Computed values

According to PBE, BaCd2P2 in P-3m1 has a theoretical energy gap of 0.85 eV. In experiments on it, the band gap is 1.46 eV (powder, photoluminescence).